Computed values

Formula, Symmetry, Method, Remark, Result, observed
Fe2CoGe, F-43m, r2SCAN, -, highest phonon frequency 302 cm-1; mean phonon frequency 208 cm-1; Debye temperature of the mean phonon frequency 399 K; widest phonon gap 0 cm-1; zero point energy 38.7 meV/atom; isochoric specific heat at 298 K 0.375 J/(g K), -
KSb₄F₁₃, "I-4, No. 82", r2SCAN, -, highest phonon frequency 583 cm-1; highest longitudinal phonon frequency at gamma 583 cm-1; mean phonon frequency 233 cm-1; Debye temperature of the mean phonon frequency 447 K; widest phonon gap 139 cm-1; zero point energy 43.3 meV/atom, -
SmVO4, I41/a, r2SCAN, -, highest phonon frequency 920 cm-1; highest longitudinal phonon frequency at gamma 920 cm-1; mean phonon frequency 381 cm-1; Debye temperature of the mean phonon frequency 731 K; widest phonon gap 248 cm-1; zero point energy 70.9 meV/atom, -
Cu₂ScO₄, "I4₁/a, No. 88", r2SCAN, -, highest phonon frequency 682 cm-1; highest longitudinal phonon frequency at gamma 681 cm-1; mean phonon frequency 368 cm-1; Debye temperature of the mean phonon frequency 706 K; widest phonon gap 0 cm-1; zero point energy 68.4 meV/atom, -
Ba₃P₆O₆N₈, "P-3, No. 147", r2SCAN, -, highest phonon frequency 1262 cm-1; highest longitudinal phonon frequency at gamma 1262 cm-1; mean phonon frequency 526 cm-1; Debye temperature of the mean phonon frequency 1009 K; widest phonon gap 41 cm-1; zero point energy 97.8 meV/atom, -
ordered Mg₀.₅Hg₀.₅S, "Cm, No. 8", r2SCAN, -, highest phonon frequency 380 cm-1; highest longitudinal phonon frequency at gamma 380 cm-1; mean phonon frequency 195 cm-1; Debye temperature of the mean phonon frequency 374 K; widest phonon gap 19 cm-1; zero point energy 36.3 meV/atom, -
GaAl3N4, Pmn21, r2SCAN, -, highest phonon frequency 888 cm-1; highest longitudinal phonon frequency at gamma 888 cm-1; mean phonon frequency 504 cm-1; Debye temperature of the mean phonon frequency 966 K; widest phonon gap 58 cm-1; zero point energy 93.7 meV/atom, -
Tl₂CN₂, "P-1, No. 2", r2SCAN+rVV10, -, highest phonon frequency 2054 cm-1; highest longitudinal phonon frequency at gamma 2054 cm-1; mean phonon frequency 390 cm-1; Debye temperature of the mean phonon frequency 749 K; widest phonon gap 648 cm-1; zero point energy 72.6 meV/atom, -
titanite-type CaSi₂O₅, "C2/c, No. 15", r2SCAN, -, highest phonon frequency 1073 cm-1; highest longitudinal phonon frequency at gamma 1052 cm-1; mean phonon frequency 503 cm-1; Debye temperature of the mean phonon frequency 965 K; widest phonon gap 0 cm-1; zero point energy 93.6 meV/atom, -
La2B4O9, P-1, r2SCAN, -, highest phonon frequency 1402 cm-1; highest longitudinal phonon frequency at gamma 1402 cm-1; mean phonon frequency 565 cm-1; Debye temperature of the mean phonon frequency 1084 K; widest phonon gap 48 cm-1; zero point energy 105.1 meV/atom, -
Bi2SnTe4, R-3m, r2SCAN+rVV10, -, highest phonon frequency 144 cm-1; mean phonon frequency 82 cm-1; Debye temperature of the mean phonon frequency 156 K; widest phonon gap 0 cm-1; zero point energy 15.2 meV/atom; isochoric specific heat at 298 K 0.164 J/(g K), "Debye temperature = 184 K (single crystal, calorimetric, T^3 term of low-temperature heat capacity)"
SrAg₂GeS₄, "I222, No. 23", r2SCAN, -, highest phonon frequency 408 cm-1; highest longitudinal phonon frequency at gamma 408 cm-1; mean phonon frequency 171 cm-1; Debye temperature of the mean phonon frequency 328 K; widest phonon gap 76 cm-1; zero point energy 31.8 meV/atom, -
In₂AlMoO₆, "R3, No. 146", r2SCAN+U, -, highest phonon frequency 679 cm-1; highest longitudinal phonon frequency at gamma 669 cm-1; mean phonon frequency 371 cm-1; Debye temperature of the mean phonon frequency 711 K; widest phonon gap 17 cm-1; zero point energy 68.9 meV/atom, -
ZnRuO₄, "P2/c, No. 13", r2SCAN, "may be too low, without LO-TO splitting", highest phonon frequency 814 cm-1, -
ordered CuAlSe₁.₅S₀.₅, "C2, No. 5", r2SCAN, -, highest phonon frequency 447 cm-1; highest longitudinal phonon frequency at gamma 447 cm-1; mean phonon frequency 203 cm-1; Debye temperature of the mean phonon frequency 389 K; widest phonon gap 55 cm-1; zero point energy 37.7 meV/atom, -
Na₃GeTe₃, "P2₁/c, No. 14", r2SCAN+rVV10, -, highest phonon frequency 273 cm-1; mean phonon frequency 113 cm-1; Debye temperature of the mean phonon frequency 217 K; widest phonon gap 27 cm-1; zero point energy 21.0 meV/atom; isochoric specific heat at 298 K 0.322 J/(g K), -